{"compound": "EuCu₂Al₃", "space_group": "P6/mmm, no. 191", "method": "HSE", "spin polarization near the Fermi level [%]": 2.27, "highest spin magnetic moment among all atomic sites [μ_B]": 6.901}
{"compound": "AsFCl₂", "space_group": "Cm, no. 8", "method": "rev-vdW-DF2", "a-axis lattice constant [angstrom]": 6.039, "lattice parameter b [angstrom]": 10.74, "lattice constant c [angstrom]": 4.243, "density [g cm⁻³]": 2.682, "mean NN distance [angstrom]": 2.029, "cell angle beta (conventional cell) [deg]": 132.1}
{"compound": "ScAgCd₂", "space_group": "Fm-3m, no. 225", "method": "HSE", "remark": "doubtful: it includes the strain energy of another functional's geometry", "enthalpy of formation [eV per atom]": -0.18}
{"compound": "ordered TlRbTe₀.₅Se₀.₅", "space_group": "C2/c, no. 15", "method": "r²SCAN", "average electron effective mass [mₑ]": 0.45}
{"compound": "Ba₃ZnP₂O", "space_group": "P4/mmm, no. 123", "method": "GGA-PBEsol", "lowest zone-center optical phonon frequency (negative if imaginary) [cm⁻¹]": -126.0}
{"compound": "NbNiAs", "space_group": "P-62m, no. 189", "method": "SevenNet-0 (machine-learned potential)", "bulk modulus [GPa]": 195}
{"compound": "sodium tin trichloride", "space_group": "Cm, no. 8", "method": "MACE-MPA-0 (machine-learned potential)", "bulk modulus [GPa]": 10}
{"compound": "PtAg₃", "space_group": "Pm-3m, no. 221", "system": "under +3.6% shear between [001] and [110]", "method": "MACE-MPA-0 (machine-learned potential)", "elastic strain energy [meV per atom]": 3.859, "stress in shear [GPa]": 1.993}
{"compound": "Mn₂Fe₃Pd₃", "space_group": "R-3m, no. 166", "method": "PET-OMat-S (machine-learned potential)", "remark": "not the ground state; without LO-TO splitting", "highest phonon wavenumber at q = 0 (without LO–TO splitting) [cm⁻¹]": 258}
{"compound": "Ba₂Li₂STeF₂", "space_group": "P4mm, no. 99", "method": "r²SCAN+rVV10", "median photon energy of the optical transitions [eV]": 6.567}
{"compound": "Co2Al3", "space_group": "P-3m1", "system": "-2% biaxial strain in the (11-20) plane", "method": "MEAM (force field)", "cell volume per atom [Å3/atom]": 13.2}
{"compound": "W3VS7Te", "space_group": "P3m1", "system": "spins ferromagnetic", "method": "DFT-LDA", "electronic density of states near the Fermi level (within about 0.4 eV) [states/eV per atom]": 0.221, "spin polarization near the Fermi level [%]": -15.61, "highest spin magnetic moment among all atomic sites [μ_B]": 0.541}
{"compound": "Ni₈PdAu₃", "space_group": "P-6m2, no. 187", "method": "GGA-PBEsol", "remark": "doubtful: two programs disagree under PBEsol", "magnetic moment [μB/atom]": 0.33}
{"compound": "87R-SiC", "space_group": "R3m", "system": "+2.4% biaxial strain in the (0001) plane, other dimensions held", "method": "mBEEF", "remark": "doubtful: the result may have an error that comes from the set-up or the analysis", "hole conductivity effective mass (directional harmonic mean) [mₑ]": 0.536, "observed": "SiC (6H, P63mc): hole mass 1 m_e (p-type, Hall measurements)"}
{"compound": "V5Mo3", "space_group": "P4/mmm", "system": "+2.4% uniaxial strain along [001]", "method": "rSCAN", "electronic density of states near the Fermi level (within about 0.2 eV) [states/eV per atom]": 1.052}
{"compound": "alpha-tetrafluoromethane", "system": "at a pressure of 1 GPa", "method": "rVV10", "cell volume per atom [Å3/atom]": 11.6, "observed": "CF4 (C2/c) at ambient pressure: volume 13.32 Å³/atom (diffraction)"}
{"compound": "TcPdO4", "space_group": "P21/c", "system": "+1.5% biaxial strain in the (001) plane", "method": "MACE-MPA-0 (machine-learned potential)", "elastic strain energy [meV per atom]": 3.122, "⟨σ∥⟩ (tension positive) [GPa]": 2.834}
{"compound": "Sr3Zn2P4", "space_group": "C2/m", "method": "PET-MAD-S 1.6 (machine-learned potential)", "enthalpy of formation [eV per atom]": -1.04}
{"compound": "Ni₃Pd", "space_group": "I4/mmm, no. 139", "system": "spin polarization neglected", "method": "GGA-PBEsol", "electronic density of states near the Fermi level (within about 0.4 eV) [states/eV per atom]": 2.269, "total energy relative to the FM-initialised calculation [meV per Ni atom]": 63.94}
{"compound": "MgZnBiSbN₄", "space_group": "Pc, no. 7", "system": "ε_biax = +1% in the (001) plane", "method": "GGA-PBEsol", "absorption edge at α = 10 μm⁻¹ [eV]": 1.624, "reflectivity at 589 nm [%]": 27.63, "refractive index at 589 nm": 2.544, "extinction coefficient at 589 nm": 1.226, "refractive index at 193 nm": 2.050, "extinction coefficient at 193 nm": 1.651}
{"compound": "ordered SrSe₀.₂₅Te₀.₇₅", "space_group": "Cmmm, no. 65", "system": "+2.4% strain applied along the [100] axis", "method": "r²SCAN", "remark": "doubtful", "average electron effective mass [mₑ]": 0.37}
{"compound": "HfAu4", "space_group": "I4/m", "method": "GGA-PBEsol", "bulk modulus [GPa]": 177}
{"compound": "OsBi₆O₁₂", "space_group": "R-3, no. 148", "method": "optPBE-vdW", "theoretical energy gap [eV]": 0.00}
{"compound": "ordered Si₀.₇₅Ge₀.₂₅C", "space_group": "Amm2, no. 38", "system": "at a pressure of 3 GPa", "method": "r²SCAN0", "theoretical minimum vertical band gap [eV]": 4.564}